Computed values

DFT (r2SCAN) predicts that BaSrHgGe (Imma) has a V/N of 33 Å³ per atom.
DFT (r2SCAN) predicts that BeS3Si (I-42d, No. 122) has a V/N of 18 Å³ per atom.
DFT (r2SCAN) gives LuS2 (P2_1/c, No. 14) a V/N of 19 Å³ per atom.
DFT (r2SCAN) gives Cs8In10Zn (P4/nnc, No. 126) a V/N of 47 Å³ per atom.
HSE06+D3 predicts that S3SnSr (Pnma, No. 62) has a V/N of 22 Å³ per atom.
DFT (r2SCAN) predicts that GeHf3O12Ti2 (I4_1/a, No. 88) has a V/N of 10 Å³ per atom.
r2SCAN+U gives F6MgMnV (P4_2nm, No. 102) a V/N of 12 Å³ per atom.
In the lab, P (Cmce) shows a volume of 19.03 Å³/atom (293 K, diffraction). DFT (r2SCAN) gives P (I2_13, No. 199) a V/N of 19 Å³ per atom.